First-principles data

CoNiSi4 (No. 129), arsenic-on-silicon substitution (As(Si)) (next to 4 Co), 1 in 32 / DFT-LDA / substitution energy 0.94 eV
MnP-type CrP (Pnma) / DFT-LDA (remark: doubtful: it includes the strain energy of another functional's geometry) / formation energy -0.64 eV/atom [measured: formation enthalpy -106.7 kJ/mol (298 K, relative to red phosphorus)]
YNbO4 (P2/c) / DFT (PBE) / computed E_g^dir 3.656 eV [measured: YNbO4 (monoclinic fergusonite, C2/c): band gap 4.55 eV (powder, UV-vis diffuse reflectance)]
Ru5Pt (No. 59) / DFT (PBEsol) / Debye temperature from elastic constants 490.8 K
Ti6Ni16Ge7 (Fm-3m), neutral Ni interstitial, 29-atom cell / DFT (PBEsol) / electronic DOS in a window of about ±0.4 eV centered on the Fermi energy 0.669 states/eV per atom
Li2TaNbO6 (R3), W substituting for Nb, 1 in 4 / DFT (PBEsol) (remark: doubtful) / net magnetic moment of the simulation cell (spin only) 0.330 Bohr magnetons / largest atomic spin magnetic moment 0.168 Bohr magnetons
InAl4GaAs6 (No. 156) / DFT (PBEsol) / electron effective mass m* 0.09 m_e
InAl2PAs2(010) slab (No. 8), 4.1 Å film / PBE+D4 / computed bandgap 1.93 eV
SiGe2N4 (No. 227) / HSE06@PBE / computed bandgap 2.94 eV
In2Ga4Sb3As3 (P3m1), neutral Ga interstitial, 36-atom cell, from the pure elements / DFT (PBE) / defect formation enthalpy ΔH_f 1.20 eV
FePSe3 (No. 148), atomically thin sheet, 1 layer / DFT-LDA (remark: doubtful) / E_vac − E_CBM 4.83 eV
ScAlBr6 (No. 148) / HSE06 hybrid DFT / computed bandgap 3.15 eV
LuAl2GaO6 (No. 8) / DFT (PBE) (remark: doubtful) / reciprocal of the direction-averaged inverse hole effective mass 3.594 m_e
HfZrTiN3 (No. 156), neutral nitrogen vacancy (V(N)) (next to 3 Ti and 3 Zr), 24-atom cell / r2SCAN meta-GGA / electronic DOS in a window of about ±0.4 eV centered on the Fermi energy 0.375 states/eV per atom
Sn3SeTe2(10-10) slab (No. 164), 11.3 Å film / DFT (PBEsol) (remark: doubtful: the gap is so narrow that the bands may be crossed or inverted) / computed bandgap 0.04 eV
Si4Sn3Ge (No. 215) / PET-OMAD-S (machine-learned potential) / bulk modulus 61 GPa
GeSb2SeTe3 (R3m) / r2SCAN+rVV10 (remark: doubtful) / electron effective mass m* 0.15 m_e
SnGeS2 (No. 26), atomically thin sheet, 4 layers / DFT-LDA / computed bandgap 0.33 eV
In5P3As2(11-20) slab (No. 160), 8.4 Å film / DFT (PBEsol) / mean distance to the closest neighbouring atom 2.544 Å / slab thickness between the outermost nuclei 7.099 Å / shortest interatomic distance 2.513 Å
CoPt (C2/m), (001) surface, 13.3 Å film / DFT (PBEsol) / surface energy σ 2.36 J m-2
In2GaP2As(100) slab (No. 44), 6.2 Å film / DFT-LDA / E_vac − E_CBM 4.75 eV
NbWSe2Te2 (No. 156) / vdW-DF (remark: doubtful: the average over energy may be far from the value at the Fermi level itself, and can even change the other way) / electronic DOS in a window of about ±0.4 eV centered on the Fermi energy 0.451 states/eV per atom
half-Heusler ZrPdSn(110) slab, 8.9 Å film / vdW-DF-cx (remark: doubtful: it includes the strain energy of another functional's geometry) / surface energy σ 2.00 J m-2
KInTe2(101) slab (No. 140), 8.5 Å film / rSCAN (remark: doubtful: it includes the strain energy of another functional's geometry) / surface energy σ 0.34 J m-2